Calculated properties

Q: What does SevenNet-0 (machine-learned potential) give for Sc3AsS2 (space group #71)?
A: The cell volume per atom is 19 Å³/atom.

Q: What does BLYP give for the Ba-Sr-Ag-Bi compound BaSrAgBi (space group #216) (at 4 GPa) (remark: without LO-TO splitting)?
A: The highest phonon wavenumber at q = 0 (without LO–TO splitting) is 103 1/cm.

Q: What does LDA give for the Sr-Mg-In-Al compound SrMgInAl2 (space group #44)?
A: The theoretical energy gap is 0.0 eV.

Task: estimate the SevenNet-l3i5 (machine-learned potential) result for Ba4AsBiO (space group #107).
Answer: E_f -1.5 eV per atom

Q: What does PBEsol give for the manganese copper fluoride MnCuF6 (space group #148) (on the lattice of MnAgF6) (remark: doubtful: the cells may be in different spin or electronic states, so their differences needn't come from the stated change; without LO-TO splitting)?
A: The highest phonon wavenumber at q = 0 (without LO–TO splitting) is 568 1/cm.

Q: What does HSE06 give for ordered PbS0.6Se0.4 (space group #166)?
A: The theoretical energy gap is 0.8 eV.

Task: estimate the TM result for CoNi (space group Pm-3m).
Answer: DOS near E_F (about ±0.2 eV) 1.479 states/eV per atom, ⟨v_F⟩ 2.724 10⁵ m/s, electron spin polarization in an energy window around E_F -77.57 % and maximum local spin moment 1.799 Bohr magnetons
As measured, CoNi (alloy, Fm-3m) has an ordered moment of 1.8 μB (for Co, neutron diffuse scattering).

Q: What does r²SCAN give for MgIn3O (space group Pm-3m) (on the lattice of MgY3O) (remark: without LO-TO splitting)?
A: The highest phonon wavenumber at q = 0 (without LO–TO splitting) is 126 1/cm.

Q: What does PBEsol give for SrSn2Br5Cl (space group Cm) (remark: doubtful)?
A: The hole eff. mass (directional harmonic avg.) is 1.694 m0.

Q: What does PBEsol give for the Mn-Os-Al compound Mn2OsAl3 (space group #123)?
A: The net magnetization is 0.7 μB per atom.

Task: estimate the r²SCAN result for wurtzite zinc telluride (+1% biaxial strain in the (11-20) plane) (remark: without LO-TO splitting).
Answer: highest phonon wavenumber at q = 0 (without LO–TO splitting) 175 1/cm
Experimentally, unstrained ZnTe (zinc blende, F-43m) has a highest zone-centre phonon of 177 cm⁻¹ (single crystal, 300 K, off-resonance Raman).

Task: estimate the WC result for BeZnGe2P2As2 (space group #1).
Answer: theoretical energy gap 0.8 eV

Task: estimate the HSE06+D3 result for hexagonal close-packed argon (at 4 GPa).
Answer: cell volume per atom 27 Å³/atom

Task: estimate the PBEsol result for Na2S5 (space group C2/m).
Answer: lowest Γ-point phonon frequency excluding acoustic modes (imaginary reported as negative) -76.17 1/cm

Task: estimate the BEEF-vdW result for Na3Ag2AuCl6 (space group C2/m).
Answer: E_f -1.2 eV per atom

Task: estimate the PET-OMAD-S (machine-learned potential) result for the lead zinc tin telluride Pb3ZnSnTe5 (space group #160) (on the lattice of Pb3CdSnTe5) (remark: without LO-TO splitting).
Answer: highest phonon wavenumber at q = 0 (without LO–TO splitting) 128 1/cm

Task: estimate the r²SCAN result for La3PAs2 (space group Immm).
Answer: E_f -1.8 eV per atom

Q: What does r2SCAN+rVV10 give for Cu3Si (space group I4/mmm)?
A: The DOS near E_F (about ±0.2 eV) is 0.222 states/eV per atom and the ⟨v_F⟩ is 9.461 10⁵ m/s.

Q: What does SevenNet-l3i5 (machine-learned potential) give for the sodium copper gallium fluoride Na2CuGaF6 (space group #12)?
A: The bulk modulus B is 34 GPa.

Task: estimate the r2SCAN+rVV10 result for Ag2GeTe2O (space group #36).
Answer: E_f -0.4 eV per atom

Q: What does r²SCAN give for InScCu2O2Te2 (space group #99)?
A: The DOS near E_F (about ±0.2 eV) is 0.238 states/eV per atom.

Q: What does LDA give for titanium(IV) nitride (space group #62) (remark: doubtful: it includes the strain energy of another functional's geometry)?
A: The E_f is -1.8 eV per atom.

Q: What does r2SCAN+D3(BJ) give for the potassium aluminum niobium oxide KAl2NbO6 (space group #12) (remark: doubtful: it includes the strain energy of another functional's geometry)?
A: The E_f is -2.8 eV per atom.

Q: What does HSE06 give for BaSr2ZrSn2O9 (space group #156)?
A: The theoretical energy gap is 4.8 eV.